Crystal & Space group & Functional & Volume [Å³/atom] & experiment \\
\hline
Ti$_3$O$_5$ & C2/m & r2SCAN+U & 11.2 & volume = 10.93 Å³/atom (diffraction) \\
AlZnCuTe$_3$ & Cm & r2SCAN+rVV10 & 27.4 & - \\
Co$_6$Sc$_{12}$Ge & Im-3 & DFT (r2SCAN) & 18.6 & - \\
Sr2Am2O5 & Cmcm & DFT (r2SCAN) & 16.5 & - \\
CaNd2Al2O7 & I4/mmm & hybrid DFT (HSE06) & 11.4 & - \\
Al$_8$ZnPt$_4$Ni$_6$Ti & P-6m2 & DFT (r2SCAN) & 13.3 & - \\
TlSiTe$_2$ & P-42$_1$c & r2SCAN+rVV10 & 32.9 & - \\
ordered In$_{0.9375}$Ga$_{0.0625}$N & P3m1 & r2SCAN+rVV10 & 15.2 & - \\
Sm$_3$Sc(HO$_2$)(SeO$_4$)$_4$(OH)$_3$·4H$_2$O & P1 & r2SCAN+rVV10 & 10.8 & - \\
Ti$_5$HfBaO$_3$N$_5$ & I4/mmm & DFT (r2SCAN) & 11.5 & - \\
Al$_3$LuTe$_6$ & P-31c & r2SCAN+rVV10 & 40.3 & - \\
Ti$_9$Si$_{12}$Se$_2$S & Imm2 & DFT (r2SCAN) & 15.0 & - \\
Sc$_4$SbTe$_3$ & I4/mmm & r2SCAN+rVV10 & 25.2 & - \\
BePtBr6 & Ibam & DFT (r2SCAN) & 33.2 & - \\
V$_2$Sr$_3$O$_8$ & R-3m & HSEsol & 13.6 & volume = 14.10 Å³/atom (diffraction) \\
Mg$_4$CaO$_5$ & C2/m & DFT (r2SCAN) & 10.2 & - \\